Computed values

[WC] LiKTe (space group Pnma): calculated band gap E_g = 2.42 eV
[DD-RSH-CAM] PdMgF6 (space group Fm-3m): calculated E_g^dir = 7.975 eV
[DFT-LDA] Al4ZnAu (space group I4_1/amd): atomic volume = 17.2 Å³ per atom
[DFT-LDA] Ge2C3 (space group C2/m): calculated band gap E_g = 0.54 eV
[HSE] LaGe (space group P2_1/m): atomic volume = 26.9 Å³ per atom [expt.: LaGe (Cmcm): volume 26.46 Å³/atom (diffraction)]
[PET-OMat-S (machine-learned potential)] B2NP (space group P-4m2), +1% uniaxial strain parallel to [001]: atomic volume = 8.8 Å³ per atom
[HSE] Ga8SbP7 (space group F-43m): calculated band gap E_g = 1.59 eV
[GGA-PBEsol] Mg4SSe2Te (space group P-4m2) (remark: doubtful): harmonic average of the effective mass of holes over crystal directions = 0.676 m_e
[r²SCAN] ScFrS2 (space group P6_3/mmc): harmonic average of the effective mass of holes over crystal directions = 0.644 m_e
[WC] Ga4PAsSb2 (space group P-4m2): atomic volume = 25.1 Å³ per atom
[r2SCAN+rVV10] Ti4NbS5Se5 (space group P3m1): formation energy from the elements = -1.38 eV atom⁻¹
[r²SCAN] Y2ZrZn3 (space group C2/m): unit cell dimension a = 8.512 Å, cell parameter along the b axis = 4.912 Å, unit-cell parameter c = 6.044 Å, mass density = 6.114 g/cm3, average nearest-neighbor distance ⟨d_NN⟩ = 2.965 Å, average distance d_avg from Zr to the 8 nearest atoms = 3.003 Å
[r²SCAN] ZnGaZr4C2 (space group P-6m2): formation energy from the elements = -0.74 eV atom⁻¹
[r²SCAN] Sn2Te5 (space group C2/m): calculated E_g^dir = 0.703 eV
[r2SCAN+D4] LaSeO3Cl (space group P21/m): formation energy from the elements = -2.22 eV atom⁻¹
[r²SCAN] NbTaAs2 (space group Pc): atomic volume = 17.5 Å³ per atom
[r2SCAN+D3(BJ)-ATM] MgB2S4 (space group I4/m) (remark: doubtful: it includes the strain energy of another functional's geometry): formation energy from the elements = -0.80 eV atom⁻¹
[vdW-DF2] Ar (space group Pm-3n), at 6 GPa: atomic volume = 25.5 Å³ per atom
[AM05] SnNi (space group P2_13): electronic density of states near the Fermi level (within about 0.2 eV) = 0.428 states/eV per atom
[HISS] AlIn4P3N2 (space group Cm): calculated band gap E_g = 0.71 eV
[PET-MAD-S 1.6 (machine-learned potential)] HgCd3S2Se2 (space group R3m): frequency of the lowest Γ-point optical mode (negative values denote imaginary frequencies) = 21.53 cm⁻¹
[MACE-MPA-0 (machine-learned potential)] YbMg2Sb2 (space group P-3m1): frequency of the lowest Γ-point optical mode (negative values denote imaginary frequencies) = 75.65 cm⁻¹
[WC] HgMg3O4 (space group P-43m): formation energy from the elements = -2.12 eV atom⁻¹
[r²SCAN] AuAlS2 (space group R-3m): maximum zone-centre vibrational frequency of the computational cell = 468.7 cm⁻¹